Calculated properties

hexagonal ZrBeP in #194 / PBEsol, Reuss's bound at 300 K / Reuss bulk modulus at 300 K by PBEsol: 148.6 GPa
Nb2Ni7Ga5 in P-3m1 / PBEsol, Reuss's bound at 300 K / Reuss bulk modulus at 300 K by PBEsol: 178.8 GPa
orthorhombic LuNiCd₇ in #63 / PBEsol, Reuss's bound at 300 K / Reuss bulk modulus at 300 K by PBEsol: 64.9 GPa
NdOs2B2 in Fddd / PBEsol, Reuss's bound at 300 K / Reuss bulk modulus at 300 K by PBEsol: 202 GPa
hexagonal Zr₅Sb₃As in #193 / PBEsol, Reuss's bound at 300 K / Reuss bulk modulus at 300 K by PBEsol: 117.8 GPa
hexagonal ReB2 in P63/mmc / PBEsol, Reuss's bound at 300 K / Reuss bulk modulus at 300 K by PBEsol: 339 GPa [measured: bulk modulus 360 GPa (hexagonal ReB2, synchrotron powder XRD in diamond anvil cell)]
antifluorite Rh₂As / PBEsol, Reuss's bound at 300 K / Reuss bulk modulus at 300 K by PBEsol: 209.9 GPa
orthorhombic LuFeB₄ in #65 / PBEsol, Reuss's bound at 300 K / Reuss bulk modulus at 300 K by PBEsol: 227.6 GPa
alpha-Ti₂Be₁₇ / PBEsol, Reuss's bound at 300 K / Reuss bulk modulus at 300 K by PBEsol: 122.9 GPa
tetragonal Y₂Ag₂Au in #139 / PBEsol, Reuss's bound at 300 K / Reuss bulk modulus at 300 K by PBEsol: 86.9 GPa
tetragonal PaAs₂ in #129 / PBEsol, Reuss's bound at 300 K / Reuss bulk modulus at 300 K by PBEsol: 114 GPa
tetragonal Li₄PdHg₂Cd in #139 / PBEsol, Reuss's bound at 300 K / Reuss bulk modulus at 300 K by PBEsol: 39.8 GPa
rock-salt ErS / PBEsol, Reuss's bound at 300 K / Reuss bulk modulus at 300 K by PBEsol: 107.1 GPa [measured: bulk modulus 101.5 GPa (static compression)]
cubic Cu₄HfS₄ in #215 / PBEsol, Reuss's bound at 300 K / Reuss bulk modulus at 300 K by PBEsol: 80.9 GPa
CaPt4Ge12 in Im-3 / PBEsol, Reuss's bound at 300 K / Reuss bulk modulus at 300 K by PBEsol: 108.4 GPa
hexagonal SrB₂C₆ in #191 / PBEsol, Reuss's bound at 300 K / Reuss bulk modulus at 300 K by PBEsol: 97.3 GPa